With rSCAN, we obtain for rhombohedral ordered Mg0.5Zn0.5Te [R-3m] (remark: doubtful) a density of states within about 0.2 eV of the Fermi level of 0.178 states/eV per atom.
Calculations on α-MoSi2 [I4/mmm] (-1.5% biaxial strain in the (110) plane) with PBEsol+SOC yield a density of states within about 0.2 eV of the Fermi level of 0.084 states/eV per atom.
With LDA, we obtain for orthorhombic GaTa [Cmmm] ([010] axis strained uniaxially by -1.5%) a density of states within about 0.2 eV of the Fermi level of 0.357 states/eV per atom, a mean Fermi velocity of 5.929 10⁵ m/s, an energy relative to the unstrained cell of 1.688 meV/atom and a uniaxial stress, positive in tension of -2.228 GPa.
With LDA, we obtain for monoclinic HfPdSe4 [P2/m] (biaxially strained by +3% in the (100) plane) (remark: doubtful) a density of states within about 0.2 eV of the Fermi level of 0.280 states/eV per atom.
Calculations on C15 LaNi2 (biaxially strained by +1% in the (110) plane) with LDA yield a density of states within about 0.2 eV of the Fermi level of 0.589 states/eV per atom.
Calculations on Ga2TeS [P4/mmm] (at 1 GPa) with GGA-PBE yield a density of states within about 0.2 eV of the Fermi level of 0.335 states/eV per atom and a mean Fermi velocity of 9.076 10⁵ m/s.
With LDA+SOC, we obtain for tetragonal tungsten disilicide ([110] axis strained uniaxially by -2.4%) a density of states within about 0.2 eV of the Fermi level of 0.096 states/eV per atom.
Calculations on Fe6GaSn [P-6m2] (spins alternating (0001) planes) with GGA-PBE yield a density of states within about 0.2 eV of the Fermi level of 1.075 states/eV per atom, a spin polarisation near the Fermi level of 1.31 %, a largest spin moment on one atom of 2.065 μB and an energy relative to the ferromagnetic start of 172.7 meV per Fe atom.
With GGA-PBE, we obtain for Ta3NbC4 [Cmmm] a density of states within about 0.2 eV of the Fermi level of 0.323 states/eV per atom.
Calculations on trigonal AgTlSe2 [P3m1] with GGA-PBEsol yield a density of states within about 0.2 eV of the Fermi level of 0.270 states/eV per atom and a mean Fermi velocity of 2.616 10⁵ m/s.
With GGA-PBEsol, we obtain for monoclinic ordered Hf0.5Zr0.5 [Cm] (in the unit cell of HfTi) a density of states within about 0.2 eV of the Fermi level of 0.861 states/eV per atom.
Calculations on monoclinic TiSn2Se6 [C2/m] (under uniaxial strain of -1.5% in the [010] direction, other dimensions fixed) with LDA yield a density of states within about 0.2 eV of the Fermi level of 0.322 states/eV per atom.
Calculations on cubic InS (indium monosulfide) [F-43m] with RPBE yield a density of states within about 0.2 eV of the Fermi level of 0.583 states/eV per atom and a mean Fermi velocity of 4.599 10⁵ m/s.
With GGA-PBEsol, we obtain for TiMnCo [Imma] a density of states within about 0.2 eV of the Fermi level of 1.245 states/eV per atom, a spin polarisation near the Fermi level of -11.34 % and a largest spin moment on one atom of 0.529 μB.
With GGA-PBE, we obtain for trigonal Co3Pd5Ni2 [P3m1] ([11-20] axis strained uniaxially by +3%) a density of states within about 0.2 eV of the Fermi level of 1.367 states/eV per atom, a spin polarisation near the Fermi level of -67.88 %, a largest spin moment on one atom of 2.022 μB, an energy relative to the unstrained cell of 5.943 meV/atom and a uniaxial stress, positive in tension of 4.349 GPa.
With rev-vdW-DF2, we obtain for HfTiGe2Si2 [F222] a density of states within about 0.2 eV of the Fermi level of 0.349 states/eV per atom.
Calculations on tetragonal NiCu3 [I4/mmm] with GGA-PBEsol yield a density of states within about 0.2 eV of the Fermi level of 0.478 states/eV per atom and a mean Fermi velocity of 5.443 10⁵ m/s.
With GGA-PBEsol, we obtain for TiIrPd2Si4 [Pm] (-1% biaxial strain in the (001) plane) a density of states within about 0.2 eV of the Fermi level of 0.285 states/eV per atom, an energy relative to the unstrained cell of 2.515 meV/atom and a mean in-plane stress, positive in tension of -2.801 GPa.
Calculations on hexagonal NbWTe4 [P-6m2] (under uniaxial strain of +3% in the [1-100] direction, other dimensions fixed) with rev-vdW-DF2 yield a density of states within about 0.2 eV of the Fermi level of 0.566 states/eV per atom, an energy relative to the unstrained cell of 7.625 meV/atom and a uniaxial stress, positive in tension of 3.205 GPa.
With GGA-PBEsol, we obtain for tetragonal HfTa2Nb2N5 [I4/mmm] a density of states within about 0.2 eV of the Fermi level of 0.359 states/eV per atom.
With GGA-PBEsol, we obtain for rhombohedral Ag2SeP [R-3m] a density of states within about 0.2 eV of the Fermi level of 0.499 states/eV per atom and a mean Fermi velocity of 7.260 10⁵ m/s.
With LDA, we obtain for tetragonal RhPd [P4/mmm] ([110] axis strained uniaxially by -3.6%) a density of states within about 0.2 eV of the Fermi level of 1.817 states/eV per atom and a mean Fermi velocity of 3.456 10⁵ m/s.
With GGA-PBEsol, we obtain for tetragonal Na2WF4Cl2 [P4/mmm] a density of states within about 0.2 eV of the Fermi level of 0.873 states/eV per atom.
With WC, we obtain for tetragonal IrPtAl2 [P4/mmm] (biaxially strained by +2% in the (001) plane) a density of states within about 0.2 eV of the Fermi level of 0.276 states/eV per atom and a mean Fermi velocity of 7.445 10⁵ m/s.
Calculations on tetragonal Ta4N5 [I4/m] with GGA-PBE yield a density of states within about 0.2 eV of the Fermi level of 0.176 states/eV per atom.
Calculations on trigonal NbMoN2 [P-3m1] (under uniaxial strain of -3% in the [0001] direction, other dimensions fixed) with TPSS yield a density of states within about 0.2 eV of the Fermi level of 0.368 states/eV per atom.
With GGA-PBEsol, we obtain for Ni [Fm-3m] (at 12 GPa) a density of states within about 0.2 eV of the Fermi level of 1.544 states/eV per atom, a mean Fermi velocity of 3.045 10⁵ m/s, a spin polarisation near the Fermi level of -78.99 %, a largest spin moment on one atom of 0.651 μB, a Drude plasma energy (mean over directions) of 7.590 eV and a resistivity times mean free path, ρλ (mean over directions) of 3.742 10⁻¹⁶ Ω m². As measured, Ni (Fm-3m) has a product of resistivity and mean free path of 18.3 10⁻¹⁶ Ω m² (film, 295 K, by Fuchs' model, Fuchs-Sondheimer fit of resistivity against thickness). As measured, Ni (Fm-3m) at ambient pressure has a plasma energy of 4.9 eV. As measured, Ni (fcc, Fm-3m) at ambient pressure has an ordered moment of 0.6 μB (for Ni, 0 K, neutron diffraction).
Calculations on hexagonal RuPt [P-6m2] (biaxially strained by -3% in the (11-20) plane) with WC yield a density of states within about 0.2 eV of the Fermi level of 1.273 states/eV per atom and a mean Fermi velocity of 3.736 10⁵ m/s.
Calculations on a 2D sheet of HfTaS2Te2 (in-plane εxx = εyy = -0.5%) with r²SCAN yield a density of states within about 0.2 eV of the Fermi level of 0.463 states/eV per atom, an energy relative to the unstrained cell of 0.721 meV/atom and a mean in-plane stress, positive in tension of -0.430 N/m.
Calculations on hexagonal WVN2 [P63/mmc] with LDA yield a density of states within about 0.2 eV of the Fermi level of 0.274 states/eV per atom.
With GGA-PBEsol, we obtain for rhombohedral Cd2BiCl [R3m] a density of states within about 0.2 eV of the Fermi level of 0.214 states/eV per atom and a mean Fermi velocity of 3.973 10⁵ m/s.
Calculations on tetragonal FeCo2Ni [P4/mmm] with GGA-PBE (remark: doubtful) yield a density of states within about 0.2 eV of the Fermi level of 0.903 states/eV per atom and a mean Fermi velocity of 3.175 10⁵ m/s.